Compound  Space group  System  measured  Functional  Remark  Result
EuCu₂P₄ (europium copper phosphide)  Fddd  -  -  PBE+U  -  max. atomic spin moment m_s 6.730 μB
Cd5S4Se  Cm  -  -  WC  -  computed VBM–CBM gap 1.0 eV
Ga-Pt compound Ga₂Pt  P4/mmm  -  -  rSCAN  doubtful: it includes the strain energy of another functional's geometry  ΔE_f -0.3 eV per atom
antifluorite magnesium plumbide  -  -  -  LDA  doubtful  DOS within ~0.2 eV of E_F 0.084 states/eV per atom
Ba₃ZnP₂O  P4/mmm  -  -  PBE  -  mean atomic volume 32 Å³/atom
ilmenite-type zinc metastannate  R3̄  -  -  PBEsol  -  ΔE_f -1.6 eV per atom
LaPrZn₆Si₄ (lanthanum praseodymium zinc silicide)  P6/mmm  +1.2% biaxial strain in the (0001) plane  -  PBEsol  -  cell length a 5.525 Å; lattice constant c 7.944 Å; crystal density 6.202 g/cm3; mean NN distance 2.651 Å; smallest first-neighbour distance of zinc 2.541 Å; longest Zn–X distance (X = first-shell neighbor) 2.763 Å
ordered In₀.₅Ga₀.₅N  P3m1  -2.4% uniaxial strain along [1-100]  -  PBE  -  mean atomic volume 14 Å³/atom
VGe₃ (vanadium germanide)  Pm3̄n  +0.8% uniaxial strain along [111]  -  PBEsol  -  magnetic moment per atom 0.4 μB per atom
ordered Sn₀.₂Si₀.₈C  P3m1  +4.5% uniaxial strain along [11-20], other dimensions held  -  PBE+D3(BJ)  -  computed minimum direct energy gap 2.609 eV
YLuTa₂O₈ (yttrium lutetium tantalum oxide)  C2  +3% uniaxial strain along [010]  -  r²SCAN  -  longest Ta–X distance (X = first-shell neighbor) 1.947 Å; average lateral strain -0.590 %
TaCrN₂ (tantalum chromium nitride)  P4/mmm  +1.5% biaxial strain in the (001) plane  -  SevenNet-l3i5 (machine-learned potential)  -  mean atomic volume 10 Å³/atom
ordered Cd₀.₅Zn₀.₅SnO₃  R3  +1% biaxial strain in the (0001) plane  -  PBE0@PBE  -  computed minimum direct energy gap 3.624 eV
YAlO3  R-3c  -  YAlO3 (Pnma): size of the birefringence 0.017 (single crystal, at 589 nm); YAlO3 (orthorhombic distorted perovskite (Pbnm), Pnma): electronic permittivity 3.677 (single crystal, along a, 300 K, spectroscopic ellipsometry); YAlO3 (orthorhombic, Pnma): refractive index 1.938 (single crystal, at 589 nm, birefringent)  PBEsol  -  direction-averaged optical dielectric constant 4.286; zero-frequency electronic refractive index (directional average) 2.070; extraordinary minus ordinary refractive index -0.048
C  -  sheet  -  LDA  without LO-TO splitting  highest phonon wavenumber at q = 0 (without LO–TO splitting) 1627 cm^-1
KZnSb  P63mc  -  -  PBEsol  -  crystal density 3.640 g/cm3; mean NN distance 2.889 Å; cell length a 4.513 Å; lattice constant c 11.70 Å; average of the 3 shortest interatomic distances from the Zn site 2.610 Å